With r²SCAN, we obtain for MgCo₂B₂ (I4/mmm, no. 139) an electrical resistivity of a square nanowire 8 nm wide at 300 K (r2SCAN) of 27.7 μΩ cm.
With HSE, we obtain for BiOAt (R-3m, no. 166) a calculated lowest direct bandgap of 2.13 eV.
Calculations on BaIn₂Pb₂ (C2/m, no. 12) with r²SCAN yield a D_calc of 7.73 g/cm3, an E_hull (compound itself excluded from the hull) of 103 meV/atom, an E_coh of 2.85 eV atom⁻¹ and a DOS at the Fermi level of 0.47 per eV per atom.
With DD-RSH-CAM with spin-orbit coupling, we obtain for Na5Br4Cl (R-3m) a calculated Eg^dir − Eg (DD-RSH-CAM) of 0.00 eV.
With HSE, we obtain for K2MgGeCl6 (Fm-3m) a calculated bandgap energy of 4.00 eV.
Calculations on monazite-type thorium silicate with r²SCAN yield a volume per atom of 12.4 A^3/atom. Experiment gives it a volume of 12.38 Å³/atom (diffraction).
Calculations on BaMg₂Au₄Si₂ (P4/mmm, no. 123) with GGA-PBEsol yield a volume per atom of 19.2 A^3/atom.
With PBEsol, at 300 K with vibrations, we obtain for YTh₂S (R3m, no. 160) a PBEsol volume at 300 K including vibrational effects of 27.09 A^3/atom.
Calculations on LiAg7 (Fm-3m) with PBEsol, at 300 K with vibrations yield a PBEsol volume at 300 K including vibrational effects of 16.67 A^3/atom.
With an independent-particle absorption spectrum (r2SCAN, shifted to HSE06's gap), we obtain for Ca₄Hg₃Zn₄F₁₈ (P-1, no. 2) an optical birefringence at 589 nm of 0.418, a real refractive index (589 nm) of 1.83 and a calculated blueshift of the optical absorption onset from the electronic band gap of 0.30 eV.
Calculations on TiO(SO4) (Cmcm) with r2SCAN+D3 yield a magnetic moment per atom of 0.00 Bohr magnetons per atom.
With r²SCAN, we obtain for Ba2Hg (I4/mmm) a phonon-limited resistivity along the most conductive direction at 300 K of 36.97 μΩ cm, a resistivity anisotropy ρ_max/ρ_min of 1.22, a phonon-limited resistivity at 77 K from the Ziman formula (r2SCAN) of 9.31 μΩ cm, a phonon-limited temperature coefficient of resistivity α (r2SCAN, 300 K) of 0.34 % per K, a τ_Drude (300 K, r2SCAN) of 9.8 fs and an unscreened plasma frequency ωp from the r²SCAN functional of 3.56 eV.
With DD-r2SCANH with spin-orbit coupling, we obtain for rhombohedral barium titanate (R3m, no. 160) a calculated bandgap energy of 4.47 eV. Measurements on BaTiO3 (P4mm) find a band gap of 3.1 eV (single crystal).
Calculations on LaAg(CO₃)₂ (R3, no. 146) with GGA-PBEsol yield a constant-volume pressure rise per kelvin at 300 K from DFT-PBEsol of 2.88 MPa/K.
With r2SCAN, for the best-conducting or the mean polarisation, we obtain for half-Heusler MgPdSb a lowest plasmon energy ħω_p (highest-conductivity or averaged polarization) of 2.14 eV.
Calculations on PbGeS₃ (Cmc2₁, no. 36) with r2SCAN+rVV10 yield a D_calc of 4.89 g/cm3 and an E_coh of 3.78 eV atom⁻¹. In experiments on PbGeS3 (monoclinic, P21/c), the density is 5.05 g/cm³.
Calculations on Li₅TaO₅ (C2/m, no. 12) with r2SCAN, averaged at 300 K yield an avg. mh* of 2.01 m₀.
With r2SCAN+rVV10, we obtain for RbBCl4 (I41/a) a volume per atom of 26.5 A^3/atom.
Calculations on KSnF₃ (potassium trifluorostannate(II)) (Imm2, no. 44) with r2SCAN, of the electrons alone, at long wavelengths yield a n of 1.600 and a birefringence Δn of 0.069.
With r2SCAN, static, by perturbation theory, we obtain for CsSnIF₂ (Cm, no. 8) a static powder d_eff of 3.66 pm/V and a maximum static SHG coefficient for parallel polarizations of 6.41 pm/V.
Calculations on Zr₂AsTe₂ (R-3m, no. 166) with r2SCAN+rVV10 yield a volume per atom of 26.2 A^3/atom.
With r²SCAN, we obtain for YZn₂Ge₂ (P-3m1, no. 164) a D_calc of 6.01 g/cm3 and a DOS at the Fermi level of 0.364 per eV per atom.
With an independent-particle absorption spectrum (r2SCAN, shifted to G0W0's gap), we obtain for Ba₂TiSnO₆ (Amm2, no. 38) an optical birefringence at 230 nm of 0.157, a real refractive index (230 nm) of 2.71 and a calculated blueshift of the optical absorption onset from the electronic band gap of 0.53 eV.
With r2SCAN's bands fitted to HSE06's (with spin-orbit coupling), we obtain for InSCl (P2₁/m, no. 11) (temperature: 300, bands: hse06, carriers: electrons, doping: 19) a SOC-included HSE06 gap of the input bands of 2.63 eV.
Calculations on LuOBr (P4/nmm) with r²SCAN yield a formation energy from the elements of -3.14 eV atom⁻¹.
With r2SCAN+D4, we obtain for BiBr₃ (bismuth bromide) (P2₁/c, no. 14) a D_calc of 5.70 g/cm3 and an E_hull (compound itself excluded from the hull) of 25 meV/atom. When it is measured, the density is 5720 kg/m³ (298 K).
With r2SCAN+rVV10, we obtain for ordered CuSe₀.₂₅S₀.₇₅ (R-3m, no. 166) a volume per atom of 17.8 A^3/atom.
With GGA-PBEsol, we obtain for Cs₂S₂O₇ (cesium pyrosulfate) (P1, no. 1) a volume per atom of 20.6 A^3/atom.
Calculations on La2ThGa (Cmcm) with r²SCAN yield a magnetic moment per atom of 0.00 Bohr magnetons per atom.
Calculations on PrPd₅Al₂ (I4/mmm, no. 139) with r²SCAN yield a volume per atom of 16.4 A^3/atom.
Calculations on NbMoO5Br (Cm) with r2SCAN+rVV10 yield a formation energy from the elements of -2.19 eV atom⁻¹.
Calculations on SbSI (antimony sulfoiodide) (C2/m, no. 12) with r2SCAN+D4 yield a volume per atom of 33.0 A^3/atom. When SbSI (Pnma) is measured, the volume is 29.49 Å³/atom (diffraction).